[PBE] Ge5Sn7 [P3m1]: ρ = 5.282 g cm⁻³, nearest-neighbor distance averaged over all atoms = 2.689 Å, lattice constant a = 4.451 Å, length of lattice vector c = 21.88 Å, avg. NN distance at the Sn site (4 neighbors) = 2.773 Å
[PBEsol] ThCo2 [Fd-3m]: ρ = 12.91 g cm⁻³, nearest-neighbor distance averaged over all atoms = 2.660 Å, lattice constant a = 7.114 Å, avg. NN distance at the Co site (6 neighbors) = 2.515 Å
[PBEsol] CrZrCN [P4/mmm] (remark: not the ground state): ρ = 6.500 g cm⁻³, nearest-neighbor distance averaged over all atoms = 2.150 Å, lattice constant a = 3.171 Å, length of lattice vector c = 4.300 Å, avg. NN distance at the Cr site (6 neighbors) = 2.211 Å
[PBEsol] PbBi2ZrO6 [I-42m]: ρ = 8.570 g cm⁻³, nearest-neighbor distance averaged over all atoms = 2.241 Å, lattice constant a = 5.845 Å, length of lattice vector c = 9.216 Å, avg. NN distance at the Bi site (6 neighbors) = 2.312 Å
[PBEsol] Pb2WReO6 [Fm-3m]: ρ = 11.58 g cm⁻³, nearest-neighbor distance averaged over all atoms = 2.143 Å, lattice constant a = 7.963 Å, avg. NN distance at the Pb site (12 neighbors) = 2.816 Å
[PBEsol] SiO2 [I41/amd]: ρ = 3.849 g cm⁻³, nearest-neighbor distance averaged over all atoms = 1.763 Å, lattice constant a = 3.503 Å, length of lattice vector c = 8.449 Å, minimum pair distance r_min around Si sites = 1.763 Å; vs lab value: SiO2 (phase not stated): density 2.65 g/cm³ (crystalline)
[PBEsol] vacancy-ordered double perovskite cesium hexachlorohafnate, -1.5% biaxial strain in the (110) plane: ρ = 4.028 g cm⁻³, nearest-neighbor distance averaged over all atoms = 2.696 Å, shortest Hf–X distance (X in the first shell) = 2.436 Å, longest Hf–X distance (X = first-shell neighbor) = 2.439 Å, out-of-plane strain normal to (110) = 1.202 %; vs lab value: unstrained Cs2HfCl6 (Fm-3m): density 3.9 g/cm³ (single crystal)
[PBEsol] Zr2InC MAX phase [P63/mmc]: ρ = 7.158 g cm⁻³, nearest-neighbor distance averaged over all atoms = 2.501 Å, lattice constant a = 3.331 Å, length of lattice vector c = 14.93 Å, avg. NN distance at the Zr site (3 neighbors) = 2.283 Å; vs lab value: density 7.1 g/cm³, a = 3.34, c = 14.91 Å (MAX phase)
[PBE+D3(BJ)] Se (selenium) [C2/m], at 1 GPa: ρ = 6.066 g cm⁻³, nearest-neighbor distance averaged over all atoms = 2.660 Å, minimum pair distance r_min around Se sites = 2.646 Å; vs lab value: Se (phase not stated) at ambient pressure: density 4.79 g/cm³ (at STP)
[PBE] MgGeO2 [Amm2]: ρ = 4.117 g cm⁻³, nearest-neighbor distance averaged over all atoms = 2.088 Å, lattice constant a = 4.156 Å, lattice constant b = 4.152 Å, length of lattice vector c = 18.08 Å, avg. NN distance at the Ge site (6 neighbors) = 2.420 Å
[PBE+D3(BJ)] TiPtS2Se2 [P-3m1]: ρ = 6.715 g cm⁻³, nearest-neighbor distance averaged over all atoms = 2.468 Å, lattice constant a = 3.533 Å, length of lattice vector c = 10.64 Å, avg. NN distance at the Ti site (6 neighbors) = 2.552 Å
[PBEsol] InAlSn4P2 [P-6m2]: ρ = 6.033 g cm⁻³, nearest-neighbor distance averaged over all atoms = 2.805 Å, lattice constant a = 3.785 Å, length of lattice vector c = 15.06 Å, avg. NN distance at the P site (6 neighbors) = 2.737 Å
[PBE+D3(BJ)] NbBiBr [P3m1]: ρ = 8.736 g cm⁻³, nearest-neighbor distance averaged over all atoms = 2.777 Å, lattice constant a = 3.300 Å, length of lattice vector c = 7.696 Å, avg. NN distance at the Bi site (3 neighbors) = 3.069 Å
[PBEsol] NaTiS2 (sodium titanium disulfide) [R-3m]: ρ = 3.201 g cm⁻³, nearest-neighbor distance averaged over all atoms = 2.540 Å, lattice constant a = 3.474 Å, length of lattice vector c = 20.09 Å, avg. NN distance at the Ti site (6 neighbors) = 2.459 Å; vs lab value: a = 3.469, c = 20.58 Å (diffraction)
[r2SCAN+D3(BJ)] YCl (yttrium monochloride) [P-3m1]: ρ = 3.727 g cm⁻³, nearest-neighbor distance averaged over all atoms = 2.764 Å, lattice constant a = 3.678 Å, length of lattice vector c = 9.457 Å, avg. NN distance at the Cl site (3 neighbors) = 2.764 Å
[PBE] Ba2LaNbO6 [Fm-3m]: ρ = 5.981 g cm⁻³, nearest-neighbor distance averaged over all atoms = 2.259 Å, lattice constant a = 8.746 Å, avg. NN distance at the La site (6 neighbors) = 2.370 Å; vs lab value: a = 8.592 Å (cubic)
[PBEsol] CaPbZrTiO6 [Amm2]: ρ = 6.199 g cm⁻³, nearest-neighbor distance averaged over all atoms = 2.035 Å, lattice constant a = 7.935 Å, lattice constant b = 7.973 Å, length of lattice vector c = 8.169 Å
[r2SCAN+D3(BJ)] InB2N2As [P3m1]: ρ = 6.181 g cm⁻³, nearest-neighbor distance averaged over all atoms = 1.816 Å, lattice constant a = 2.691 Å, length of lattice vector c = 10.25 Å, mean first-shell distance at the As site = 2.171 Å
[PBE] Cd2ZnTe3 [P-3m1]: ρ = 6.861 g cm⁻³, nearest-neighbor distance averaged over all atoms = 2.980 Å, lattice constant a = 4.234 Å, length of lattice vector c = 10.49 Å, avg. NN distance at the Cd site (6 neighbors) = 3.050 Å
[PBE] GeSc2S2Te2 [Imm2]: ρ = 4.536 g cm⁻³, nearest-neighbor distance averaged over all atoms = 2.593 Å, lattice constant a = 5.502 Å, lattice constant b = 5.754 Å, length of lattice vector c = 11.14 Å, avg. NN distance at the Sc site (6 neighbors) = 2.787 Å
[PBEsol] W15Co [Pm-3m]: ρ = 18.93 g cm⁻³, nearest-neighbor distance averaged over all atoms = 2.712 Å, lattice constant a = 6.275 Å, avg. NN distance at the W site (8 neighbors) = 2.718 Å
[PBEsol] anti-Ruddlesden-Popper Ca4Sb2O [I4/mmm]: ρ = 4.016 g cm⁻³, nearest-neighbor distance averaged over all atoms = 2.655 Å, lattice constant a = 4.641 Å, length of lattice vector c = 16.12 Å, avg. NN distance at the Sb site (9 neighbors) = 3.256 Å; vs lab value: a = 4.677, c = 16.342 Å (diffraction)
[PBE] PdPtSbCd [P3m1]: ρ = 10.70 g cm⁻³, nearest-neighbor distance averaged over all atoms = 2.745 Å, lattice constant a = 4.146 Å, length of lattice vector c = 5.583 Å, avg. NN distance at the Cd site (6 neighbors) = 2.783 Å
[PBEsol] NaAgO [F-43m], -2% biaxial strain in the (001) plane: ρ = 5.761 g cm⁻³, nearest-neighbor distance averaged over all atoms = 2.396 Å, shortest Na–X distance (X in the first shell) = 2.396 Å, longest Na–X distance (X = first-shell neighbor) = 2.396 Å, out-of-plane strain normal to (001) = 1.192 %
[PBEsol] Al4N3P [P3m1]: ρ = 3.010 g cm⁻³, nearest-neighbor distance averaged over all atoms = 1.948 Å, lattice constant a = 3.265 Å, length of lattice vector c = 10.81 Å, mean first-shell distance at the Al site = 1.943 Å
[PBEsol] HfZn2Al [P4/mmm]: ρ = 8.799 g cm⁻³, nearest-neighbor distance averaged over all atoms = 2.815 Å, lattice constant a = 3.980 Å, length of lattice vector c = 4.005 Å, avg. NN distance at the Al site (12 neighbors) = 2.820 Å
[PBEsol] YIn2AlO6 [R3]: ρ = 6.233 g cm⁻³, nearest-neighbor distance averaged over all atoms = 2.004 Å, lattice constant a = 5.415 Å, length of lattice vector c = 13.90 Å, avg. NN distance at the Y site (6 neighbors) = 2.280 Å
[PBE] CrSi (chromium monosilicide) [P6_3/mmc], spins alternating (11-20) planes: ρ = 3.948 g cm⁻³, nearest-neighbor distance averaged over all atoms = 2.298 Å; vs lab value: CrSi (cubic, P213): density 5.43 g/cm³ (theoretical density)
[rev-vdW-DF2] CuAlSe2 [Amm2]: ρ = 5.061 g cm⁻³, nearest-neighbor distance averaged over all atoms = 2.500 Å, lattice constant a = 3.543 Å, lattice constant b = 3.541 Å, length of lattice vector c = 12.99 Å, avg. NN distance at the Se site (5 neighbors) = 2.581 Å; vs lab value: CuAlSe2 (chalcopyrite, I-42d): density 4.7 g/cm³
[PBEsol] YInAlN3 [C2/m]: ρ = 6.456 g cm⁻³, nearest-neighbor distance averaged over all atoms = 2.198 Å, lattice constant a = 16.77 Å, lattice constant b = 3.251 Å, length of lattice vector c = 5.437 Å, conventional-cell β = 108.9 °
[rVV10] cubic palladium diselenide, started as pyrite: ρ = 6.905 g cm⁻³, nearest-neighbor distance averaged over all atoms = 2.528 Å, lattice constant a = 6.336 Å, minimum pair distance r_min around Pd sites = 2.654 Å; vs lab value: PdSe2 (distorted pyrite-type orthorhombic, Pbca): density 6.77 g/cm³
[PBE] Cu2CoSiTe4 [I-42m] (remark: not the ground state): ρ = 5.724 g cm⁻³, nearest-neighbor distance averaged over all atoms = 2.563 Å, lattice constant a = 5.948 Å, length of lattice vector c = 11.88 Å, avg. NN distance at the Te site (4 neighbors) = 2.575 Å